Calculated properties

LuNi4Au (space group F-43m) / GGA-PBEsol (remark: without LO-TO splitting) / highest Γ-point phonon frequency: 340 cm^-1
tetradymite-type Bi2Te2Se (space group No. 166), +5.4% shear strain between [11-20] and [1-100] / PET-MAD-S 1.6+D3(BJ) (machine-learned potential) (remark: without LO-TO splitting) / highest Γ-point phonon frequency: 151 cm^-1 [lab value: unstrained Bi2Te2Se (ordered tetradymite, quintuple layers Te-Bi-Se-Bi-Te, R-3m): highest zone-centre phonon = 154.6 cm⁻¹ (single crystal, 10 K, Raman scattering)]
BeCd2SeTe2 (space group P3m1) / PET-OMAD-S (machine-learned potential) (remark: without LO-TO splitting) / highest Γ-point phonon frequency: 471 cm^-1
ordered Sc0.5In0.5N (space group No. 38) / r2SCAN meta-GGA (remark: without LO-TO splitting) / highest Γ-point phonon frequency: 577 cm^-1
sodium yttrium oxide (space group No. 194), +2% uniaxial strain along [11-20] / DFT-LDA (remark: without LO-TO splitting) / highest Γ-point phonon frequency: 525 cm^-1
scandium sesquisulfide (space group No. 148) / r2SCAN meta-GGA (remark: without LO-TO splitting) / highest Γ-point phonon frequency: 353 cm^-1
CoNiCuSn2 (space group No. 156), on the lattice of CoNiCuAl2 / HSE06 hybrid DFT (remark: without LO-TO splitting) / highest Γ-point phonon frequency: 366 cm^-1
Hf2PdNi3Al2 (space group No. 115) / PET-OMat-S (machine-learned potential) (remark: without LO-TO splitting) / highest Γ-point phonon frequency: 281 cm^-1
ordered Cs1.5Li1.5Bi (space group No. 166) / WC (remark: without LO-TO splitting) / highest Γ-point phonon frequency: 426 cm^-1
Fr2MoAgBr6 (space group No. 225) / r2SCAN meta-GGA (remark: without LO-TO splitting) / highest Γ-point phonon frequency: 204 cm^-1
Cs2HgClBr3 (space group No. 71), +1% biaxial strain in the (100) plane, other dimensions held / r2SCAN meta-GGA (remark: without LO-TO splitting) / highest Γ-point phonon frequency: 176 cm^-1
strontium pyroantimonate (space group No. 74), -2.4% biaxial strain in the (001) plane, other dimensions held / GGA-PBEsol (remark: without LO-TO splitting) / highest Γ-point phonon frequency: 807 cm^-1
LuFCl2 (space group No. 15), at 16 GPa / r2SCAN meta-GGA (remark: without LO-TO splitting) / highest Γ-point phonon frequency: 583 cm^-1
Al4CN2O (space group No. 121), at 3 GPa / GGA-PBEsol (remark: without LO-TO splitting) / highest Γ-point phonon frequency: 833 cm^-1
K2ThCu2S4 (space group No. 12), at 1.5 GPa / HISS (remark: without LO-TO splitting) / highest Γ-point phonon frequency: 323 cm^-1
MgHg4STe4 (space group No. 44) / PET-MAD-S 1.6 (machine-learned potential) (remark: without LO-TO splitting) / highest Γ-point phonon frequency: 300 cm^-1
Mn2FeRu (space group No. 25), at 4 GPa / HSE06 hybrid DFT (remark: without LO-TO splitting) / highest Γ-point phonon frequency: 272 cm^-1
Pb3STe2 (space group No. 44), on the lattice of Hg3STe2 / HSE06 hybrid DFT (remark: doubtful: the cells may differ in a second way, such as a distortion that only some of them made, so their differences needn't come from the stated change; without LO-TO splitting) / highest Γ-point phonon frequency: 239 cm^-1
BaMgGa2Al (space group No. 119) / HSE06 hybrid DFT (remark: without LO-TO splitting) / highest Γ-point phonon frequency: 237 cm^-1
SrAg2Se2 (space group No. 164) / GGA-PBEsol (remark: without LO-TO splitting) / highest Γ-point phonon frequency: 167 cm^-1
CrB-type SrSi (space group Cmcm) / HISS (remark: without LO-TO splitting) / highest Γ-point phonon frequency: 365 cm^-1
ZnSbP (space group No. 24) / MACE-MPA-0 (machine-learned potential) (remark: without LO-TO splitting) / highest Γ-point phonon frequency: 274 cm^-1
ordered Mg0.5Zn0.5Te (space group No. 31) / GGA-PBEsol (remark: without LO-TO splitting) / highest Γ-point phonon frequency: 266 cm^-1
ordered Cs0.5K1.5S (space group No. 115) / MACE-MPA-0 (machine-learned potential) (remark: without LO-TO splitting) / highest Γ-point phonon frequency: 169 cm^-1
Ca4GaSn (space group P4/mmm) / PET-MAD-S 1.6 (machine-learned potential) (remark: without LO-TO splitting) / highest Γ-point phonon frequency: 193 cm^-1
NaIBr2 (space group P63/mmc) / WC (remark: without LO-TO splitting) / highest Γ-point phonon frequency: 211 cm^-1
Ca4GeTe5 (space group No. 139) / PET-OMAD-S (machine-learned potential) (remark: without LO-TO splitting) / highest Γ-point phonon frequency: 188 cm^-1
GaAlNP (space group No. 9) / PET-OMat-S (machine-learned potential) (remark: without LO-TO splitting) / highest Γ-point phonon frequency: 635 cm^-1
MgAuZn2Se4 (space group I-42m), +2.4% biaxial strain in the (001) plane / GGA-PBEsol (remark: without LO-TO splitting) / highest Γ-point phonon frequency: 275 cm^-1
NaAlSnTeSe3 (space group No. 1), at 4 GPa / GGA-PBEsol (remark: without LO-TO splitting) / highest Γ-point phonon frequency: 392 cm^-1
BaPt2Zn2 (space group No. 139) / SevenNet-0 (machine-learned potential) (remark: without LO-TO splitting) / highest Γ-point phonon frequency: 146 cm^-1
Sc3Ir2Ag (space group No. 123) / HSE06 hybrid DFT (remark: without LO-TO splitting) / highest Γ-point phonon frequency: 339 cm^-1